Computed values

Crystal & Space group & Method & Bulk modulus B [GPa] & expt. \\
\hline
cubic barium metatitanate & Pm-3m, #221 & r2SCAN+rVV10 & 186 & bulk modulus 200 GPa (cubic perovskite) \\
Pd8CuSb2 & Immm, #71 & r2SCAN & 154 & - \\
Bi3Mn2SbS8 & Cm, #8 & r2SCAN+rVV10 & 36 & - \\
ZnInAlSnN4 & Pc, #7 & r2SCAN & 162 & - \\
Ti5S6 & P-3m1, #164 & r2SCAN+rVV10 & 74 & - \\
Sc2Th2O7 & Fd-3m, #227 & r2SCAN & 189 & - \\
B2O3 (diboron trioxide) & C2/c, #15 & r2SCAN & 51 & B2O3 (Cmc21): bulk modulus 169.9 GPa (XRD equation of state) \\
LiZn4AlSi6S6 & Cmc2_1, #36 & PBEsol & 70 & - \\
InSbSe2 & R-3m, #166 & r2SCAN+rVV10 & 44 & - \\
Zr2NbGe2 & Immm, #71 & r2SCAN & 141 & - \\
Y6Zr3NbSn6 & P312, #149 & r2SCAN & 84 & - \\
Mg8Hg7TcSe8S8 & R3m, #160 & r2SCAN+rVV10 & 54 & - \\